DFT results

Calculations on MoCo$_{3}$Ni$_{4}$ (I4/mmm) with TASK yield a density of states within about 0.4 eV of the Fermi level of 0.923 states/eV per atom, a spin polarisation near the Fermi level of -49.06 % and a largest spin moment on one atom of 2.094 μB.
With r2SCAN, we obtain for Th2SnPbS6 (P-1) (2 + 2 superlattice) a mean electron effective mass of 1.03 electron masses.
With r2SCAN, we obtain for ordered Cr$_{4}$In$_{0.5}$Ga$_{0.5}$ (P4/n) (periodic 2/2 multilayer) (remark: doubtful: two programs disagree under PBEsol) an extinction coefficient at 589 nm of 4.108.
Calculations on Zn$_{2}$PN$_{3}$ (Cmc2$_{1}$) with r2SCAN yield a hole mass (harmonic mean over directions) of 0.847 m_e.
Calculations on TaNbPd2 (Pmma) (1 + 1 superlattice) with PET-MAD-S 1.6 (machine-learned potential) yield a formation energy of -0.36 eV per atom.
Calculations on MoWCoNi (P4/mmm) (periodic 2/2 multilayer) with HSE06 yield a calculated band gap of 0.00 eV.
With r2SCAN, we obtain for C49 zirconium disilicide a volume of 16.8 Å³ per atom. As measured, ZrSi2 (Cmcm) has a volume of 16.79 Å³/atom (diffraction).
With r²SCAN+rVV10, we obtain for Zr$_{3}$Pt$_{2}$Ni (P2$_{1}$/m) a formation energy of -0.93 eV per atom.